Computed values

Formula; Symmetry; Case; measured; Theory; Remark; Result
tetragonal GaSi2P3; #83; -; -; DFT-r2SCAN; -; net magnetic moment 0.0 μB per atom
(102)-oriented orthorhombic CsCdAl2As3 surface; #40; -; -; DFT-r2SCAN; -; surface energy 0.4 J/m²
triclinic Li12Mo6O23Se; #1; -; -; DFT-HSE06; -; calculated band gap 4.1 eV
rhombohedral HgW2S4; #155; -; -; DFT-HSE06; -; calculated band gap 0.0 eV
BaMgSn; P4/nmm; -; -; DFT-PBEsol; -; bulk modulus 34 GPa
orthorhombic BaGa4Se7; #31; -; -; r²SCAN+rVV10; -; "density 5.17 g/cm³; energy above competing phases 3 meV/atom; cohesive energy 3.80 eV/atom"
rhombohedral Ir3Te6S2; #148; -; -; DFT-r2SCAN; -; "shear modulus 54 GPa; Young's modulus 134 GPa"
(100)-oriented tetragonal LaCo3Ga4 surface; #123; -; -; DFT-r2SCAN; -; surface energy 1.3 J/m²
orthorhombic YFe24Ni23; #69; -; -; DFT-PBEsol; -; "density 8.69 g/cm³; energy above competing phases 81 meV/atom; states at Fermi level 0.65 per eV per atom"
tetragonal BaLa3SbTe3; #123; -; -; DFT-r2SCAN; -; "shear modulus 26 GPa; Young's modulus 66 GPa"
orthorhombic Ta3BeB5; #38; -; -; DFT-r2SCAN; -; volume 9 Å³ per atom
monoclinic Li3BiO4; #13; -; -; r²SCAN+rVV10; -; "shear modulus 51 GPa; Young's modulus 128 GPa"
monoclinic Cu2ZnSnTe3Se; #8; neutral Zn vacancy defect (VZn), Zn-rich; -; r²SCAN+rVV10; -; formation energy 1.4 eV
tetragonal V2O5; #129; -; V2O5 (Pmmn): formation enthalpy = -370.6 kcal/mol (298.15 K); DFT-HSE06; -; formation energy -2.3 eV per atom
monoclinic Y2O2(CO3); #15; -; -; DFT-r2SCAN; -; "density 4.62 g/cm³; energy above competing phases -58 meV/atom; cohesive energy 6.85 eV/atom"
hexagonal RbHf3N4; #187; -; -; DFT-r2SCAN; -; "density 10.27 g/cm³; energy above competing phases 60 meV/atom; cohesive energy 6.46 eV/atom; states at Fermi level 0.13 per eV per atom"
orthorhombic RbBa2AsO; #62; -; -; r²SCAN+rVV10; -; bulk modulus 37 GPa
NiNb7S16; P2/m; (010) surface; -; r²SCAN+rVV10; -; work function 6.0 eV
PbTe2O7; P212121; -; -; r²SCAN+U; -; formation energy -1.1 eV per atom
orthorhombic SrSiO3; #19; -; SrSiO3 (C2/c): volume = 14.92 Å³/atom (293 K, diffraction); r²SCAN+rVV10; -; volume 14 Å³ per atom
monoclinic Zn3TeSe2; #9; -; -; r²SCAN+rVV10; -; bulk modulus 62 GPa
(001)-oriented monoclinic SrSnSe2 surface; #12; -; -; r²SCAN+rVV10; -; surface energy 0.4 J/m²
Al2TeSe2; Cc; Mg on Al's site; -; the study of a defect (r²SCAN+rVV10, against HSE06's band edges, with one trapped carrier's self-interaction removed); -; defect's formation energy in mid-gap, under the growth that favours it -0.12 eV
(100)-oriented monoclinic Ir2Te3Se3 surface; #4; -; -; r²SCAN+rVV10; -; surface energy 0.7 J/m²
monoclinic Zr2N2Po; #15; -; -; DFT-r2SCAN; -; net magnetic moment 0.0 μB per atom
orthorhombic Gd2TiO5; -; -; -; DFT-HSE06; the magnetic order is undecided; "largest atomic moment 6.89 μB; magnetisation 0.00 T; lead of parallel spins over the best other order -2 meV per magnetic atom"
rhombohedral SiOS3; #148; -; -; DFT-HSE06; -; calculated band gap 3.4 eV
rhombohedral Ni4Ge3P9; #148; -; -; DFT-r2SCAN; -; net magnetic moment 0.0 μB per atom
cubic Zn31SnTe32; #215; -; -; r²SCAN+rVV10; -; volume 29 Å³ per atom
delafossite CuGaO2; #166; -; bulk modulus = 202 GPa (delafossite, powder); r²SCAN+rVV10; -; bulk modulus 179 GPa
rhombohedral Hf5In3N3; #160; -; -; DFT-r2SCAN; -; net magnetic moment 0.0 μB per atom
triclinic NiCr3Ru4(BO3)8; #2; -; -; DFT-r2SCAN; -; formation energy -2.1 eV per atom